Calculated properties

Q: What does r2SCAN meta-GGA give for rhombohedral intermetallic GdTi₆Sn₄(10-11) surface (R-3m) (outermost layer a half layer of Gd, subsurface TiSn)?
A: The moment within spheres of topmost atoms (Gd) is 7.14 μB and the moment within spheres of topmost atoms (Ti) is 1.34 μB.

Q: What does HSE06 hybrid DFT give for the Al_Ga-Zn_Ga associate in β-gallium oxide (C2/m)?
A: The binding energy (positive if they attract) (Fermi level at the host's own trapped hole's level) is 0.03 eV, the binding energy (positive if they attract) (Fermi level at mid-gap) is 0.03 eV, the binding energy (positive if they attract) (Fermi level at the conduction band's bottom) is 0.03 eV and the binding energy (positive if they attract) (between neutral defects) is 0.01 eV.

Q: What does r2SCAN with HSE06 band edges give for the As_S defect in rhombohedral rubidium platinum sulfide RbPt₂S₃ (R-3m) (at the allowed chemical potentials that minimize its formation energy)?
A: The formation energy with Fermi level in mid gap is 1.20 eV.

As measured, CaFe2As2 (122-type iron arsenide, I4/mmm) has a work function of 2.7 eV ((001) face, photoemission spectroscopy).
Q: What does r2SCAN meta-GGA give for tetragonal Ca122(101) surface (I4/mmm) (outermost layer As, subsurface Fe)?
A: The work function is 4.7 eV.